Comparing methods with experiment: volume

ZnC2O4N4H6 (Pc). Calculations give 8.17 Å³/atom with r2SCAN+rVV10. Measurements give 8.71 Å³/atom (diffraction).

triclinic BiNbO4. Calculations give 13.75 Å³/atom with r²SCAN, 13.8 Å³/atom with HSE and 13.48 Å³/atom with GGA-PBEsol. Experiment gives 13.55 Å³/atom (diffraction).

Ti5Ga3 (P63/mcm). Calculations give 16.31 Å³/atom with r2SCAN+rVV10, 16.45 Å³/atom with r²SCAN and 16.65 Å³/atom with GGA-PBE. Experiment gives 16.55 Å³/atom (diffraction).

GdCd4O(BO3)3 (Cm). Calculations give 12.08 Å³/atom with PBE0, 11.48 Å³/atom with DFT-LDA and 12.09 Å³/atom with HSE. In the lab it is 12.04 Å³/atom (293 K, diffraction).

SmAuIn (P-62m). Calculations give 23.63 Å³/atom with r²SCAN. Experiment gives 23.16 Å³/atom (diffraction).

Cu2C5NH4SBr (Pc). Calculations give 12.97 Å³/atom with r²SCAN. Experiment gives 13.11 Å³/atom (298 K, diffraction).

KBS2 (R-3c). Calculations give 25.62 Å³/atom with HSE, 24.88 Å³/atom with r²SCAN and 24.34 Å³/atom with GGA-PBEsol. In the lab it is 24.41 Å³/atom (diffraction).

S (P21/c). Calculations give 24.33 Å³/atom with r2SCAN+D3(BJ), 23.91 Å³/atom with rev-vdW-DF2 and 23.15 Å³/atom with PET-OMat-S+D3(BJ) (machine-learned potential). Experiment gives 24.41 Å³/atom (diffraction).

C14H4S12 (P21). Calculations give 15.74 Å³/atom with rVV10, 15.99 Å³/atom with r2SCAN+D4 and 16.75 Å³/atom with HSE06+D3. Measurements give 16.21 Å³/atom (210 K, diffraction).

BaMnSb2 (I4/mmm). Calculations give 28.75 Å³/atom with GGA-PBEsol, 27.98 Å³/atom with DFT-LDA and 30.99 Å³/atom with r²SCAN. Measurements give 31.22 Å³/atom (diffraction).

Y2Ge2O7 (P41212). Calculations give 13.07 Å³/atom with HSE, 13.1 Å³/atom with r²SCAN and 12.77 Å³/atom with HSEsol. Measurements give 13.01 Å³/atom (295 K, diffraction) and 13.02 Å³/atom (diffraction).

C6H8N4O4 (Cc). Calculations give 8.68 Å³/atom with r2SCAN+rVV10. In the lab it is 9.28 Å³/atom (290 K, diffraction).